With MACE-MPA-0 (machine-learned potential), we obtain for high quartz (SiO2) a V/N of 14.0 Å3/atom. Measurements on SiO2 (P6222) find a volume of 13.23 Å³/atom (diffraction).

Calculations on In3ZnSr4(110) (space group P4/mmm, No. 123) (11.1 Å film) with PBEsol yield a workfunction of 2.84 eV.

With r²SCAN, we obtain for a neutral Co vacancy in Rh3Co (space group P63/mmc) (24-atom cell) an avg. 1NN radial relaxation around the defect (+ outward, − inward) of -0.012 Å and a largest displacement magnitude among host-lattice atoms of 0.026 Å.

With r2SCAN+rVV10, we obtain for TiCoGe (space group P31m) (remark: doubtful: it relaxed to a cell whose proportions differ from the given one's by over 8%) a N(E) within ~0.4 eV of EF of 0.594 states/eV per atom, a near-EF spin polarization of 13.44 % and a largest local spin magnetic moment μ_spin of 1.380 μB.

With r²SCAN, we obtain for sulfur-site antimony (site 1 of 2) in a sheet of Mo2S2SeTe (1 in 12) (remark: doubtful) a workfunction of 5.14 eV.

With PBEsol, we obtain for the (110) surface of chalcopyrite CuBSe2 (space group I-42d) (5.6 Å film) a γ_surf of 0.35 J m⁻².

Calculations on indium-site silver in InPt7 (space group Fm-3m, No. 225) (1 in 4) with HSE06 yield a N(E) within ~0.4 eV of EF of 0.804 states/eV per atom.

With vdW-DF2, we obtain for Sn3AuPd4Ba2 (space group C222, No. 21) a N(E) within ~0.4 eV of EF of 0.542 states/eV per atom.